Calculated properties

fcc Cu(100)/tetragonal BaS3(100), lattice match 3 by r2SCAN+rVV10 => shortest interfacial contact distance 2.21 Å, interfacial dipole shift 0.133 eV
Ge2 Zr1 (space group Cmcm) by DFT-r2SCAN => volume 18.3 Å3/atom [measured: volume 17.78 Å³/atom (diffraction)]